{"compound": "Sn2S3", "space_group": "C2/m", "method": "rev-vdW-DF2", "mean atomic volume [Å³/atom]": 23.1, "lab value": "Sn2S3 (Pnma): volume = 23.28 Å³/atom (diffraction)"}
{"compound": "Mg-Sr-Cu compound MgSrCu2", "space_group": "P63/mmc", "method": "DFT (PBEsol)", "mean atomic volume [Å³/atom]": 22.3}